Simulation summary

| Formula | Space group | System | Method | Remark | Result | experiment |
|---|---|---|---|---|---|---|
| NiAs-type PtBi(112̄0) slab | - | 6.5 Å film | DFT-PBEsol | - | surface energy per unit area 0.83 J/m2 | - |
| MgZn₄Te₅ | Cm | neutral Zn-site vacancy (site 1 of 4), 30-atom cell, from the pure elements | PET-OMat-S (machine-learned potential) | - | formation enthalpy 2.20 eV | - |
| W2MoGeSi5 | Cm | neutral Si-on-W antisite (next to 1 Ge and 9 Si), 27-atom cell | DFT-PBE | - | electronic DOS in a window of about ±0.4 eV centered on the Fermi energy 0.264 states/eV per atom | - |
| CdHg₂S₃(112̄0) slab | P3m1 | 8.3 Å film | DFT-PBEsol | - | surface energy per unit area 0.28 J/m2 | - |
| In₂TeSe | P3m1 | atomically thin sheet, 2 layers | rev-vdW-DF2 | - | calculated direct band gap 0.768 eV | - |
| Ga₂AlAsSb₂ | P3m1 | Cd substitutional on Al, 1 in 4 | DFT-r2SCAN | - | unit cell dimension a 4.242 Å; c lattice constant 10.52 Å; average of the 4 shortest interatomic distances from the doping site 2.715 Å; volume change per atom 0.957 % | - |
| CdPbSeTe(112̄0) slab | P3m1 | 11.6 Å film | LAK | - | ionization potential 4.97 eV | - |
| Al₂In₂P₂AsSb | Pm | - | PET-OMat-S+D3(BJ) (machine-learned potential) | - | E_f -0.21 eV per atom | - |
| GaAl3PSb2As | Pm | - | rSCAN | doubtful: it includes the strain energy of another functional's geometry | E_f -0.41 eV per atom | - |
| W₂Mo₂S₅Se₃ | - | atomically thin sheet | DFT-PBEsol | doubtful | EA 3.61 eV | - |
| ScInZr2N4 | R3m | neutral In-on-Zr antisite (site 1 of 2), 32-atom cell | r²SCAN+rVV10 | - | electronic DOS in a window of about ±0.4 eV centered on the Fermi energy 0.164 states/eV per atom | - |
| Li₃AlGa₂S₆ | C2 | atomically thin sheet, 3 layers | HSE06@PBE | - | EA 4.32 eV | - |
| VPBr | P6₃mc | atomically thin sheet, 2 layers | PBE+D3(BJ) | - | total magnetic moment per atom 0.13 μB per atom | - |
| GeSi₅N₈ | Pm | Sb substitutional on Si (site 5 of 5), 20% Sb | DFT-PBEsol | - | unit cell dimension a 7.757 Å; b 3.001 Å; c lattice constant 7.713 Å; average of the 4 shortest interatomic distances from the doping site 2.070 Å; volume change per atom 6.679 % | - |
| C₂P₂Te | - | atomically thin sheet | DFT-PBE | - | WF 5.26 eV | - |
| Si3CGe2 | Cm | N substituting for C (site 1 of 2), 1 in 6 | DFT-r2SCAN | - | electronic DOS in a window of about ±0.4 eV centered on the Fermi energy 0.108 states/eV per atom | - |
| Ba2Sc4HfZrO12 | Pm | - | DFT (LDA) | - | electron effective mass 1.37 m_e | - |
| CdZnS₂ | P3m1 | Ag substitutional on Cd, 1 in 9 | DFT-HSE06 | doubtful | net spin magnetisation per cell 1 μ_B | - |
| GeBiScTe₄ | - | neutral Te-site vacancy (next to 3 Ge and 3 Sc) in a sheet, 28-atom cell | DFT-PBEsol | - | thickness excluding van der Waals radii 10.75 Å; mean outward displacement of first-shell atoms from the defect site -0.097 Å; max. displacement of host atoms 0.627 Å | - |
| Zr₂CN | P4/mmm | - | DFT-PBE | - | atomic volume 12.6 Å3/atom | - |
| InGa₃S₆ | R3 | - | DFT-PBE | - | vt (polycrystal) 2.309 km/s; θD from elastic constants 286.5 K | - |
| WMoN₂ | Pmm2 | - | DFT-r2SCAN | - | electronic DOS in a window of about ±0.4 eV centered on the Fermi energy 0.523 states/eV per atom | - |
| Sn2GeSSe5 | Cm | sheet, 1 layer | HSE06@PBE | - | calculated electronic band gap 1.20 eV | - |
| IrSi(001) slab | P2₁3 | 4.7 Å film | DFT (LDA) | doubtful: the gap is so narrow that the bands may be crossed or inverted | calculated direct band gap 0.273 eV | - |
| Ga₂AlInO₆ | R3 | - | WC | - | calculated max. energy gap near EF 2.594 eV; calculated electronic gap between occupied and empty levels 2.594 eV | - |
| Ti₂MoAl(110) slab | Fm3̄m | 4.4 Å film | DFT-PBE | - | WF 4.18 eV | - |
| wurtzite GaN(101̄0) slab | - | 11.2 Å film | DFT (LDA) | - | ionization potential 6.01 eV | GaN (P63mc): ionisation energy 7.5 eV (p-type; sum of electron affinity and band gap) |
| FeCoNi | P3m1 | - | EAM (force field) | - | elastic stiffness coefficient c44 41.44 GPa; Poisson's ratio νH in the Hill approximation 0.373; isotropic aggregate VP 4.958 km/s; vt (polycrystal) 2.234 km/s; θD from elastic constants 333.9 K | FeCoNi (Fm-3m): Poisson's ratio 0.35 (polycrystal) |
| Zr3Ta3Al2C4 | P-3m1 | N substituting for C (site 2 of 2), 25% N | DFT-PBEsol | - | electronic DOS in a window of about ±0.4 eV centered on the Fermi energy 0.341 states/eV per atom | - |
| SnPb2Ge3Se6 | - | sheet | DFT-PBEsol | - | mixing enthalpy ΔH_mix with respect to SnGeSe₂ and PbGeSe₂ in the same 2D structure -0.062 meV/atom | - |
| chalcopyrite BeSiAs2 | I-42d | neutral Si-on-Be antisite, 32-atom cell, from the pure elements | DFT-r2SCAN | - | formation enthalpy 2.86 eV | - |
| beta-MoB₂ | - | - | DFT-PBEsol | - | atomic volume 9.0 Å3/atom | MoB2 (P6/mmm): volume 8.36 Å³/atom (diffraction) |